## tetragonal ruthenium oxide (RuO2) (P42/mnm), +3% biaxial strain in the (001) plane
DFT-PBEsol results
mean atomic volume: 10.6 A^3/atom
observed: unstrained RuO2 (P42/mnm): volume = 10.45 Å³/atom (diffraction)

## rock-salt HfN (Fm-3m), at 6 GPa
DFT-PBE results
mean atomic volume: 11.6 A^3/atom
observed: HfN (Fm-3m) at ambient pressure: volume = 11.53 Å³/atom (diffraction)

## Ga4P3N (P-43m)
PET-MAD-S 1.6 (machine-learned potential) results
mean atomic volume: 17.7 A^3/atom

## CsCl-type AlRh
DFT-PBE results
mean atomic volume: 13.5 A^3/atom

## marcasite-type OsAs2
PET-OMAD-S (machine-learned potential) results
mean atomic volume: 16.9 A^3/atom
observed: volume = 16.66 Å³/atom (298 K, diffraction)

## antifluorite Na2O
r2SCAN+rVV10 results
mean atomic volume: 13.6 A^3/atom
observed: volume = 14.25 Å³/atom (diffraction)

## tetragonal platinum indium phosphide (Pt5InP) (P4/mmm)
DFT (r2SCAN) results
mean atomic volume: 15.8 A^3/atom

## hexagonal niobium tungsten aluminum carbide (NbWAlC) (P63mc)
DFT-PBE results
mean atomic volume: 14.0 A^3/atom

## hexagonal Ti (P6/mmm)
DFT-PBEsol results
mean atomic volume: 16.5 A^3/atom
observed: Ti (P63/mmc): volume = 17.66 Å³/atom (diffraction)

## B11 AgTi
vdW-DF-C09 results
mean atomic volume: 16.7 A^3/atom
observed: AgTi (P4/mmm): volume = 17.17 Å³/atom (diffraction)

## Al3P2N (P3m1)
DFT-PBEsol results
mean atomic volume: 16.8 A^3/atom

## stishovite (SiO2) (P42/mnm), at 5 GPa
DFT-PBEsol results
mean atomic volume: 7.7 A^3/atom
observed: SiO2 (P42/mnm) at ambient pressure: volume = 7.76 Å³/atom (diffraction)

## trigonal tantalum vanadium carbide (TaVC) (P3m1)
DFT-PBEsol results
mean atomic volume: 12.2 A^3/atom

## rhombohedral barium nitride (Ba2N) (R-3m)
DFT (r2SCAN) results
mean atomic volume: 35.6 A^3/atom
observed: volume = 35.03 Å³/atom (293 K, diffraction)

## hcp Sc (P63/mmc)
DFT (r2SCAN) results
mean atomic volume: 25.0 A^3/atom
observed: volume = 25.00 Å³/atom (diffraction)

## diamond (C), -0.8% biaxial strain in the (001) plane
LCBOP (force field) results
mean atomic volume: 5.6 A^3/atom
observed: unstrained C (Fd-3m): volume = 5.67 Å³/atom (293 K, diffraction)